formula & symmetry & method & remark & calculated band gap [eV] & experiment \\
\hline
MgCdAlSi2N5 & P2_1 & DD-RSH-CAM with spin-orbit coupling & - & 4.63 & - \\
TiWN4H2 & Pm & HSE06 & - & 2.19 & - \\
Rb15Ag8Tb8CuCl48 & Fmm2 & HSE06 & 4f levels left out & 4.04 & - \\
La2Ti2O7 & P21 & HSE06 & - & 4.48 & optical gap = 4.0 eV \\
Hf9C8O2 & R-3m & PBEsol & - & 0.00 & - \\
silver telluride & I4_132 & r2SCAN+rVV10 & - & 0.33 & Ag2Te (P21/c): band gap = 0.06 eV \\
BeSnN2 & P3m1 & HSE06 & - & 3.66 & - \\
K2NaY2(AsO4)3 & I4_1/acd & HSE06 & - & 5.51 & - \\
Sc7RhO12 & C2/c & HSE06 & - & 3.53 & - \\
HgAu7TcSb7F48 & P-1 & HSE06 & - & 1.86 & - \\
Li5Mo7N12 & C2/m & HSE06 & - & 0.00 & - \\
lead iodide & Pnnm & HSE06 & - & 2.65 & PbI2 (hexagonal, P-3m1): band gap = 2.57 eV \\
Li2LaInSe4 & I-42m & an optimally tuned hybrid with spin-orbit coupling & - & 2.79 & - \\
Rh2GaAs & Pmn2_1 & r2SCAN+rVV10 & - & 0.00 & - \\
BeZnGeSiAs4 & I-4 & HSE06 & - & 1.40 & - \\
La4CrHfRu2O12 & P2_1/c & r²SCAN & - & 0.25 & - \\
MnAl7Nb8O31F & P1 & HSE06 & - & 2.52 & - \\
MgZrN2 & I4_1/amd & an optimally tuned hybrid with spin-orbit coupling & - & 1.50 & - \\
rutile hafnium oxide & - & r2SCAN+rVV10 & - & 4.53 & HfO2 (amorphous): band gap = 5.7 eV (electron energy loss spectroscopy) \\
Tl2GaCl9 & C222_1 & HSE06 & - & 2.38 & - \\
Li4Sr2CaGe2N6 & Cm & HSE06 & - & 3.63 & - \\
pyrochlore calcium pyroantimonate & - & HSEsol & - & 1.75 & Ca2Sb2O7 (weberite, Imma): band gap = 3.9 eV \\
tantalum pentoxide & I-4 & HSE06 & - & 4.42 & Ta2O5 (phase not stated): band gap = 4.0 eV \\
RbTlPdI4 & Pmmm & HSE06 & - & 1.62 & - \\
Ba7Sr6Hg(O2)14 & P-1 & HSE06 & - & 3.28 & - \\
La4Zn3O4TeSe2S2 & I-4m2 & evGW0 & - & 2.98 & - \\
ordered Ga0.5Al0.5Te & R3m & DD-r2SCANH with spin-orbit coupling & - & 1.41 & - \\
Al3NbN4 & P6_3/mmc & DD-r2SCANH with spin-orbit coupling & - & 2.58 & - \\
Mo4SiSe8 & F-43m & DD-r2SCANH with spin-orbit coupling & - & 0.98 & - \\
GaReO4 & C2/m & HSE06 & - & 0.67 & - \\
Hf3TaWSi3N & P-31m & r²SCAN & - & 0.00 & - \\
Sc3Zr6C8 & R-3 & r²SCAN & - & 0.00 & - \\